First-principles data

Q: What does rMGGAC give for RbBrCl2 [R-3m] (-1% biaxial strain in the (0001) plane)?
A: The effective mass of electrons is 1.43 m_0.

Q: What does HSE06@PBE give for cubic CsPbBr3 [Pm-3m]?
A: The calculated bandgap is 2.14 eV.

Experiment gives AlCo2Mn (Fm-3m) a saturation moment per atom of 1.018 μB.
Task: estimate the AM05+SOC result for AlCo2Mn [P4/mmm, no. 123].
Answer: net spin moment 1.02 μB per atom

Task: estimate the PBEsol result for monoclinic NbTe2.
Answer: DOS near EF (about ±0.2 eV) 0.411 states/eV per atom

Task: estimate the rMS-RPBEl result for Se8SnVW2 [P3m1, no. 156] (fixed W2VSnS8 cell).
Answer: DOS near EF (about ±0.4 eV) 0.423 states/eV per atom

Task: estimate the LAK result for Cr2Mo3 [P4/mmm, no. 123].
Answer: DOS near EF (about ±0.2 eV) 0.504 states/eV per atom

Q: What does AM05 give for B2Nb3 [P4/mbm, no. 127]?
A: The DOS near EF (about ±0.2 eV) is 0.268 states/eV per atom.

Task: estimate the PBEsol result for InNi3Sc4 [R-3m, no. 166] (remark: without LO-TO splitting).
Answer: maximum zone-center phonon frequency (no LO-TO splitting) 254 cm^-1